Q: What does DFT (r2SCAN) give for orthorhombic Li2Ca (Fddd)?
A: The formation energy is 0.04 eV per atom.
Experiment gives Li2Ca (P63/mmc) a formation enthalpy of -8.1 kJ/mol (by solution calorimetry).

Task: estimate the DFT (r2SCAN) result for tetragonal VCoCuAl4 (P4/mmm).
Answer: formation energy -0.37 eV per atom

Q: What does r²SCAN+U give for orthorhombic RbPdCrF6 (Pmmm)?
A: The formation energy is -2.48 eV per atom.

Q: What does DFT (r2SCAN) give for monoclinic Nb(BF4)F4 (P2/c)?
A: The formation energy is -3.15 eV per atom.

Task: estimate the DFT-PBEsol result for orthorhombic TlAgHgTeSe (Pnma).
Answer: formation energy -0.15 eV per atom

Q: What does r²SCAN+U give for iseite (Mn2Mo3O8)?
A: The formation energy is -1.96 eV per atom.

Q: What does DFT (r2SCAN) give for monoclinic TlCu7Se4 (Cm)?
A: The formation energy is -0.18 eV per atom.

Q: What does r²SCAN+U give for monoclinic Mn2FeReO6 (P21/c)?
A: The formation energy is -1.83 eV per atom.

Task: estimate the DFT (r2SCAN) result for YMgSn (P63/mmc).
Answer: formation energy -0.57 eV per atom

Task: estimate the DFT (r2SCAN) result for monoclinic Y2GaAl7 (C2/m).
Answer: formation energy -0.37 eV per atom

Q: What does DFT (r2SCAN) give for Hf2Co9Si8 (P6/mmm)?
A: The formation energy is -0.51 eV per atom.

Q: What does r²SCAN+U give for monoclinic Li3FeO4 (P2/c)?
A: The formation energy is -1.81 eV per atom.

Q: What does DFT (r2SCAN) give for RbAg2FeV2O8 (P-3)?
A: The formation energy is -1.91 eV per atom.

Q: What does DFT (r2SCAN) give for orthorhombic YCo6 (Pnnm)?
A: The formation energy is -0.06 eV per atom.

Q: What does HSEsol give for tetragonal Cs2MgBr4 (I4/mmm)?
A: The formation energy is -1.86 eV per atom.

Q: What does DFT (r2SCAN) give for monoclinic Sr7S2Br10 (Pm)?
A: The formation energy is -2.34 eV per atom.